Calculated properties

Formula  Symmetry  Case  experiment  Functional  Remark  Result
WMoSe$_{4}$  P$\bar{6}$m2  biaxially strained by +2.25% in the (0001) plane  -  rev-vdW-DF2  -  lowest q = 0 optical phonon frequency ν$_{opt}$ (minus sign if imaginary) 14.35 cm^-1
FeB-type TiSi  Pnma  +2.25% biaxial strain in the (001) plane  -  PET-MAD-S 1.6 (machine-learned potential)  -  atomic volume 15 Å³/atom
chalcopyrite zinc germanium arsenide  -  +1% [001] uniaxial strain  -  PET-OMat-S (machine-learned potential)  -  lowest q = 0 optical phonon frequency ν$_{opt}$ (minus sign if imaginary) 70.69 cm^-1
Ta$_{2}$W$_{3}$C$_{2}$N$_{3}$  P3m1  -  -  PET-OMAD-S (machine-learned potential)  -  elastic modulus C$_{44}$ 211.3 GPa
LiHg  P$\bar{6}$m2  -  LiHg (Pm-3m): formation enthalpy -87 kJ/mol (291 K, thermochemical data quoted from Bichowsky and Rossini)  PET-OMat-S (machine-learned potential)  -  E$_{form}$ -0.3 eV atom⁻¹
Mg$_{6}$O$_{5}$S  P2/m  -  -  DFT-PBEsol  -  lowest q = 0 optical phonon frequency ν$_{opt}$ (minus sign if imaginary) 111.6 cm^-1
Pb$_{3}$ZrTi$_{2}$O$_{9}$  Pmm2  -  -  MACE-MPA-0 (machine-learned potential)  doubtful: it relaxed to a cell whose proportions differ from the given one's by over 8%  Hill shear modulus 32.69 GPa; VRH-averaged elastic modulus E 84.33 GPa
GeSi3  P2/m  -2.4% biaxial strain in the (100) plane  Si0.75Ge0.25 (diamond-type random alloy, Fd-3m): highest zone-centre phonon 502 cm⁻¹ (film, 300 K, Raman scattering)  Tersoff (force field)  without LO-TO splitting  highest optical phonon frequency at Γ 550 cm^-1
Sr2SiCO6  R32  +3% biaxial strain in the (0001) plane  -  DFT-PBE  -  length of lattice vector a 5.640 Å; lattice parameter c 17.54 Å; ρ$_{calc}$ 3.211 g cm⁻³; average nearest-neighbor distance 1.661 Å; shortest Sr–neighbor distance in the first coordination shell 2.525 Å; maximum distance from Sr to its first-shell neighbors 2.649 Å
Hg$_{2}$BiCl  R3m  -  -  PET-OMat-S (machine-learned potential)  without LO-TO splitting  highest optical phonon frequency at Γ 122 cm^-1
NbSnS$_{2}$Se$_{2}$  P2/m  biaxially strained by -2.4% in the (100) plane  -  DFT (LDA)  doubtful  strain energy 9.068 meV per atom
MnSe$_{2}$ (manganese diselenide)  Pa$\bar{3}$  collinear AFM, moments changing sign from one (001) plane to the next  -  DFT (LDA)  doubtful: it includes the strain energy of another functional's geometry  ΔE vs. FM start 44.59 meV per Mn atom
CsLuTi$_{2}$O$_{6}$  Amm2  under an applied pressure of 6 GPa  -  DFT (r2SCAN)  -  maximum distance from Cs to its first-shell neighbors 3.031 Å; ΔV/V -5.215 %
AuCu$_{5}$Cl$_{6}$  R3  -  -  DFT-PBE  doubtful: the gap is so narrow that the bands may be inverted  m$_{e}$* 0.18 mₑ
CdZn$_{3}$S$_{3}$Se  P3m1  biaxially strained by +1.5% in the (0001) plane  -  PET-OMat-S (machine-learned potential)  without LO-TO splitting  highest optical phonon frequency at Γ 317 cm^-1
KBiTe$_{2}$  R$\bar{3}$m  biaxially strained by +0.8% in the (0001) plane  -  DFT-PBE  doubtful  mean clamped-ion dielectric constant 11.44; n$_{avg}$ (long-wavelength limit, mean over directions) 3.383